DFT-PBEsol run on TiTaRe4 [F-43m], on the lattice of TiTaCr4 finished: theoretical band gap E_g = 0.00 eV
PBEsol0 run on AsNb [No. 109], lattice parameters set to NbP values finished: theoretical band gap E_g = 0.00 eV [expt.: unstrained AsNb (I41md): band gap 0 eV (metallic, no gap)]
LAK run on HgMgTe4Zn2 [No. 38] finished: theoretical band gap E_g = 1.01 eV
MN15-L run on Ag8Li [No. 164], uniaxially strained by -2.25% along [0001] finished: theoretical band gap E_g = 0.00 eV